Simulation summary

Crystal; Symmetry; Theory; Atomic volume [A^3/atom]; lab value
AgNiVO₄; P4₁22; r2SCAN+rVV10; 11.2; -
hexagonal gallium monotelluride; P6₃/mmc; r2SCAN+rVV10; 30.4; GaTe (C2/m): volume 29.94 Å³/atom (diffraction)
CuHgZnAlTe₄; I-4; r2SCAN+rVV10; 29.0; -
CsPd₂P₄; I4/mmm; r²SCAN; 20.6; -
Sr₇Si₂₁N₃₂; Cm; r²SCAN; 12.1; -
TaFeSi₂; Pbam; r²SCAN; 12.9; -
dolomite-type BaSn(BO₃)₂; -; HSE06; 12.9; -
ordered Ta₀.₅Nb₀.₅Ru₃; Fm-3m; r²SCAN; 14.5; -